DFT results

* orthorhombic PbCl2: LDA calculated bandgap 3.6 eV; vs experiment: band gap 4.88 eV (orthorhombic, 298 K)
* Zr2TaSiC4 (P3m1): HSE06 calculated bandgap 0.0 eV
* beta-TeO3, -4.5% biaxial strain in (11-20), no Poisson relaxation: GW (G0W0 from HSE06) calculated bandgap 4.6 eV; vs experiment: unstrained TeO3 (VF3-type rhombohedral (phase I, beta-TeO3), R-3c): band gap 3.25 eV (powder)
* LaYPd2 (Amm2): GAM (remark: doubtful: it relaxed to a cell whose proportions differ from the given one's by over 8%) calculated bandgap 0.0 eV
* Sn3GeSe4 (Pm): DD-r2SCANH calculated bandgap 1.0 eV
* Li5Pd (P-62m), on the lattice of Mg5Pd: HSE03 calculated bandgap 0.0 eV
* Ta2MoPt (Fm-3m): HSE06 calculated bandgap 0.0 eV
* GaAl3N4 (P-4m2), -1% biaxial strain parallel to (100): PBEsol+D3(BJ) calculated bandgap 3.1 eV; vs experiment: Al0.75Ga0.25N (alloy, wurtzite, P63mc): band gap 5.25 eV (film, 300 K, deep-UV photoluminescence)
* CaIn2PbBr6 (R3), under uniaxial strain of +1.5% in the [0001] direction: r²SCAN calculated bandgap 3.4 eV
* Ag2GeSSe2 (Imm2): r²SCAN calculated bandgap 0.0 eV
* Sc2NiAl (Pmm2): PBEsol calculated bandgap 0.0 eV
* L21 Cu2ZnAl: rSCAN calculated bandgap 0.0 eV
* Mg2Al2S3Te2 (P-3m1), at 1.5 GPa: r2SCAN+D4 calculated bandgap 2.5 eV
* AlB2N3 (Imm2), at 5 GPa: r²SCAN calculated bandgap 3.7 eV
* In2Al2N3P (Cm), under uniaxial strain of +1% in the [001] direction: r2SCAN+D3(BJ)-ATM (remark: doubtful: the gap is so narrow that the bands may be crossed or inverted) calculated bandgap 0.0 eV
* V6CoPd (Pm-3): SCAN calculated bandgap 0.0 eV
* KFeO6Cl (P312): PBE0 calculated bandgap 3.9 eV
* L21 MnPd2In, +0.75% biaxial strain parallel to (001): r2SCAN+SOC calculated bandgap 0.0 eV
* SiC (Cmmm), at 3 GPa: PBEsol+D3(BJ) calculated bandgap 0.0 eV; vs experiment: SiC (6H, P63mc) at ambient pressure: band gap 3.0 eV (indirect)
* BaTa2O6 (P-31m), +0.8% biaxial strain in the (0001) plane: PBEsol calculated bandgap 4.2 eV; vs experiment: unstrained BaTa2O6 (orthorhombic): band gap 4.1 eV
* HgZn4STe4 (I-4): HSE06 calculated bandgap 1.7 eV
* Sr2Sn (Fm-3m): PBE0 calculated bandgap 1.5 eV
* Be3Zn3S5Se (P3m1), +1% biaxial strain parallel to (0001): HSE06 calculated bandgap 3.2 eV
* Ca6GeO8 (Fm-3m): PBEsol calculated bandgap 2.8 eV